Ca6CBi2 (Fm-3m), temperature: 300 by r2SCAN → largest principal value of the r2SCAN BTE lattice thermal conductivity tensor at 300 K 2.19 W m-1 K-1, directionally averaged lattice thermal conductivity κl at 300 K for a monoisotopic composition (Peierls–Boltzmann equation, r2SCAN) 2.21 W m-1 K-1, r2SCAN BTE 4ph share of heat-carrying phonon scattering at T = 300 K 14.6 %, MFP below which phonons contribute 50% of κ_lat at 300 K (r²SCAN, BTE) 15.1 nm, κL along a at 300 K (BTE, r2SCAN) 2.19 W m-1 K-1, κ_lat,b (300 K, BTE, r2SCAN) 2.19 W m-1 K-1
CdZnI4 (P-43n), temperature: 300 by r2SCAN → largest principal value of the r2SCAN BTE lattice thermal conductivity tensor at 300 K 0.20 W m-1 K-1, directionally averaged lattice thermal conductivity κl at 300 K for a monoisotopic composition (Peierls–Boltzmann equation, r2SCAN) 0.20 W m-1 K-1, r2SCAN BTE 4ph share of heat-carrying phonon scattering at T = 300 K 26.0 %, MFP below which phonons contribute 50% of κ_lat at 300 K (r²SCAN, BTE) 13.9 nm, κL along a at 300 K (BTE, r2SCAN) 0.20 W m-1 K-1, κ_lat,b (300 K, BTE, r2SCAN) 0.20 W m-1 K-1
Sc2O3 (R-3c), temperature: 300 by r2SCAN → largest principal value of the r2SCAN BTE lattice thermal conductivity tensor at 300 K 15.82 W m-1 K-1, directionally averaged lattice thermal conductivity κl at 300 K for a monoisotopic composition (Peierls–Boltzmann equation, r2SCAN) 15.79 W m-1 K-1, r2SCAN BTE 4ph share of heat-carrying phonon scattering at T = 300 K 3.5 %, MFP below which phonons contribute 50% of κ_lat at 300 K (r²SCAN, BTE) 51.7 nm, κL along a at 300 K (BTE, r2SCAN) 15.82 W m-1 K-1, κ_lat,b (300 K, BTE, r2SCAN) 15.82 W m-1 K-1; vs experimental value: Sc2O3 (Ia-3): thermal conductivity 18 W/(m K) (295 K)
ZrTiRu2Ir2Al2 (P-4m2), temperature: 300 by r2SCAN → largest principal value of the r2SCAN BTE lattice thermal conductivity tensor at 300 K 16.09 W m-1 K-1, directionally averaged lattice thermal conductivity κl at 300 K for a monoisotopic composition (Peierls–Boltzmann equation, r2SCAN) 16.47 W m-1 K-1, r2SCAN BTE 4ph share of heat-carrying phonon scattering at T = 300 K 2.0 %, MFP below which phonons contribute 50% of κ_lat at 300 K (r²SCAN, BTE) 64.7 nm, κL along a at 300 K (BTE, r2SCAN) 16.09 W m-1 K-1, κ_lat,b (300 K, BTE, r2SCAN) 16.09 W m-1 K-1
half-Heusler HfIrSb, temperature: 300 by r2SCAN → largest principal value of the r2SCAN BTE lattice thermal conductivity tensor at 300 K 21.92 W m-1 K-1, directionally averaged lattice thermal conductivity κl at 300 K for a monoisotopic composition (Peierls–Boltzmann equation, r2SCAN) 22.41 W m-1 K-1, r2SCAN BTE 4ph share of heat-carrying phonon scattering at T = 300 K 7.1 %, MFP below which phonons contribute 50% of κ_lat at 300 K (r²SCAN, BTE) 54.3 nm, κL along a at 300 K (BTE, r2SCAN) 21.92 W m-1 K-1, κ_lat,b (300 K, BTE, r2SCAN) 21.92 W m-1 K-1
Ba4Ca2LaAgHf8O24 (Pm), temperature: 300 by r2SCAN → largest principal value of the r2SCAN BTE lattice thermal conductivity tensor at 300 K 1.63 W m-1 K-1, directionally averaged lattice thermal conductivity κl at 300 K for a monoisotopic composition (Peierls–Boltzmann equation, r2SCAN) 1.52 W m-1 K-1, r2SCAN BTE 4ph share of heat-carrying phonon scattering at T = 300 K 15.5 %, MFP below which phonons contribute 50% of κ_lat at 300 K (r²SCAN, BTE) 4.5 nm, κL along a at 300 K (BTE, r2SCAN) 1.58 W m-1 K-1, κ_lat,b (300 K, BTE, r2SCAN) 1.34 W m-1 K-1
KGaAl2SnP4 (P6_3mc), temperature: 300 by r2SCAN+rVV10 → largest principal value of the r2SCAN BTE lattice thermal conductivity tensor at 300 K 16.63 W m-1 K-1, directionally averaged lattice thermal conductivity κl at 300 K for a monoisotopic composition (Peierls–Boltzmann equation, r2SCAN) 12.42 W m-1 K-1, r2SCAN BTE 4ph share of heat-carrying phonon scattering at T = 300 K 12.1 %, MFP below which phonons contribute 50% of κ_lat at 300 K (r²SCAN, BTE) 38.9 nm, κL along a at 300 K (BTE, r2SCAN) 16.63 W m-1 K-1, κ_lat,b (300 K, BTE, r2SCAN) 16.63 W m-1 K-1
tantalum orthoborate (I4_1/amd), temperature: 300 by r2SCAN → largest principal value of the r2SCAN BTE lattice thermal conductivity tensor at 300 K 51.85 W m-1 K-1, directionally averaged lattice thermal conductivity κl at 300 K for a monoisotopic composition (Peierls–Boltzmann equation, r2SCAN) 46.15 W m-1 K-1, r2SCAN BTE 4ph share of heat-carrying phonon scattering at T = 300 K 2.5 %, MFP below which phonons contribute 50% of κ_lat at 300 K (r²SCAN, BTE) 186.8 nm, κL along a at 300 K (BTE, r2SCAN) 43.05 W m-1 K-1, κ_lat,b (300 K, BTE, r2SCAN) 43.05 W m-1 K-1
Zn3Ga4N6 (Pnnm), temperature: 300 by r2SCAN → largest principal value of the r2SCAN BTE lattice thermal conductivity tensor at 300 K 55.24 W m-1 K-1, directionally averaged lattice thermal conductivity κl at 300 K for a monoisotopic composition (Peierls–Boltzmann equation, r2SCAN) 45.03 W m-1 K-1, r2SCAN BTE 4ph share of heat-carrying phonon scattering at T = 300 K 4.0 %, MFP below which phonons contribute 50% of κ_lat at 300 K (r²SCAN, BTE) 247.3 nm, κL along a at 300 K (BTE, r2SCAN) 49.36 W m-1 K-1, κ_lat,b (300 K, BTE, r2SCAN) 15.11 W m-1 K-1
Cu3Au3Ta2Te8 (R3m), temperature: 300 by r2SCAN → largest principal value of the r2SCAN BTE lattice thermal conductivity tensor at 300 K 1.78 W m-1 K-1, directionally averaged lattice thermal conductivity κl at 300 K for a monoisotopic composition (Peierls–Boltzmann equation, r2SCAN) 1.78 W m-1 K-1, r2SCAN BTE 4ph share of heat-carrying phonon scattering at T = 300 K 10.9 %, MFP below which phonons contribute 50% of κ_lat at 300 K (r²SCAN, BTE) 96.0 nm, κL along a at 300 K (BTE, r2SCAN) 1.77 W m-1 K-1, κ_lat,b (300 K, BTE, r2SCAN) 1.77 W m-1 K-1
ordered GaSb0.5As0.5 (I-42d) by r2SCAN+rVV10 → largest principal value of the r2SCAN BTE lattice thermal conductivity tensor at 300 K 22.67 W m-1 K-1
Ba4Bi2O (I4mm) by r2SCAN+rVV10 → largest principal value of the r2SCAN BTE lattice thermal conductivity tensor at 300 K 1.61 W m-1 K-1